First-principles data

## wurtzite ZnTe, +1.2% biaxial strain in the (10-10) plane
DFT-HSE06 results
computed minimum direct band gap: 2.114 eV
experiment: ZnTe (P63mc): band gap 2.3 eV (nanostructure, micro-photoluminescence of single nanowires at room temperature)

## Ga2MgGeN4 (I-42m), -1.5% uniaxial strain along [001]
PET-OMat-S (machine-learned potential) results
volume per atom: 11.9 Å3/atom

## ZrHfCN (I-4m2)
DFT-r2SCAN results
bulk resistivity at room temperature: 12.8 uOhm cm

## Rb4Li2BiSb (Amm2), +3% uniaxial strain along [001]
DFT-HSE06 results
lowest optical phonon frequency at Γ (imaginary shown as negative): 42.05 cm⁻¹

## ScSH (P-6m2)
DFT-r2SCAN results
lattice parameter a: 3.500 Å
c: 3.523 Å
mass density: 3.467 g cm⁻³
average nearest-neighbour interatomic distance: 2.241 Å

## Ga3Al3InP4Sb3 (Cm)
DFT-HSE06 results
volume per atom: 24.5 Å3/atom

## intermetallic Hf8Ag2CuNi (I4/mmm)
DFT-PBEsol results
computed bandgap: 0.00 eV

## Lu3AgO6 (lutetium silver oxide) (P-1)
DFT-PBEsol results
lowest optical phonon frequency at Γ (imaginary shown as negative): 86.18 cm⁻¹

## Rh5Ni (P4/mmm)
DFT-r2SCAN results
volume per atom: 13.2 Å3/atom

## intermetallic RuCu4 (R-3m)
MACE-MPA-0 (machine-learned potential) results
E_form: 0.12 eV per atom

## CdI2-type HfSe2
rev-vdW-DF2 results
volume per atom: 24.8 Å3/atom

## intermetallic ScRhCu2 (P4/mmm)
DFT-HSE06 results
bulk modulus: 139 GPa

## NbMnTe4 (niobium manganese telluride) (P2/m)
r2SCAN+SOC results
total magnetic moment per atom: 0.70 Bohr magnetons per atom

## Zn4Cd4S7Se (P3m1)
DFT-r2SCAN results
computed bandgap: 1.24 eV

## VW (P4/nmm)
PBEsol+DMFT results
highest long-lived on-site d-electron moment in the paramagnetic (PM) phase: 0.179 μ_B
max. instantaneous d moment: 1.841 μ_B
ratio of the quasiparticle effective mass to the band mass: 1.174

## Ba4Ge3O10 (I4/mmm), on the lattice of Ba4Sn3O10
LAK results
computed minimum direct band gap: 0.845 eV

## hexagonal GaS, started as P63/mmc
HSE06+D3(BJ) results
computed bandgap: 2.43 eV
experiment: band gap 2.4 eV (approximate)

## InAl2N3 (indium aluminum nitride) (P-3m1), at 3 GPa
WC results
computed bandgap: 2.49 eV

## Ga2Si2O7 (Fd-3m)
MACE-MPA-0 (machine-learned potential) results
remark: without LO-TO splitting
highest optical phonon frequency at Γ: 900 cm⁻¹

## wurtzite CdSe (P63mc)
r2SCAN+D4 results
computed bandgap: 1.11 eV
experiment: band gap 1.7 eV (bulk)

## V2N (vanadium nitride) (Pnnm)
DFT-PBEsol results
remark: without LO-TO splitting
highest optical phonon frequency at Γ: 664 cm⁻¹

## intermetallic WTaMo4 (Cmmm)
PET-MAD-S 1.6 (machine-learned potential) results
volume per atom: 16.1 Å3/atom

## Hf2BiN (hafnium bismuth nitride) (P63/mmc)
PET-OMat-S (machine-learned potential) results
remark: doubtful: it relaxed to a cell whose proportions differ from the given one's by over 8%; without LO-TO splitting
highest optical phonon frequency at Γ: 457 cm⁻¹

## Zn2CdMgS3Se (Cm)
DFT-r2SCAN results
volume per atom: 22.5 Å3/atom